1. hexagonal Hf4AuZnN2 (11-20) surface (P-6m2), 8.0 Å film: HSE06 calculated energy band gap 0.0 eV
2. tetragonal GdPt2Si2 (100) surface (P4/nmm), 4.2 Å film: HSEsol near-Fermi-level density of states (DOS, window half-width ≈ 0.2 eV) 0.387 states/eV per atom, spin polarisation near the Fermi level -13.54 %, largest single-site spin moment (m_max) 7.093 μB
3. Mn6CoPt (P4/mmm), neutral Pt-on-Co antisite, 32-atom cell: PBEsol+DMFT maximum dynamically screened moment of a d shell in the paramagnetic state 1.771 μB, largest instantaneous d-electron local moment 2.632 μB
4. HfSi2, (0001) film, about 11 Å thick, with Nb for the outermost Hf: HSEsol work function Φ 4.0 eV
5. Ba2SrNBi (P4/mmm), neutral Sr-on-Ba antisite, 30-atom cell: r2SCAN calculated HOMO-LUMO gap 0.032 eV
6. rhombohedral Ca3UO6 (R-3), neutral point defect H_i, 40-atom cell: CAM-B3LYP (remark: doubtful) calculated largest gap near EF 5.303 eV
7. tetragonal Ag8Al (001) surface (I4/mmm), 4.1 Å film: HSE06 calculated energy band gap 0.0 eV
8. Y2IrGa3 (P63/mmc), (10-10) surface, 14.1 Å film: r²SCAN+SOC work function Φ 3.1 eV
9. trigonal PoBiBr (P3m1), 2D form, 3 layers: HISS+SOC (remark: doubtful) electron affinity χ 4.5 eV
10. tetragonal CaLaZn (110) surface (I4mm), 7.6 Å film: HSE06 calculated energy band gap 0.0 eV
11. monoclinic GdNbO4 (010) surface (C2/c), 16.5 Å film: HSE06 calculated energy band gap 4.8 eV; vs measured: GdNbO4 (C2/c): optical gap 4.93 eV (from a fit that allows for excitons, at an unstated temperature, by diffuse reflectance, on a powder)
12. FePdNi3 (P-1): LDA net spin moment 1.0 μB/atom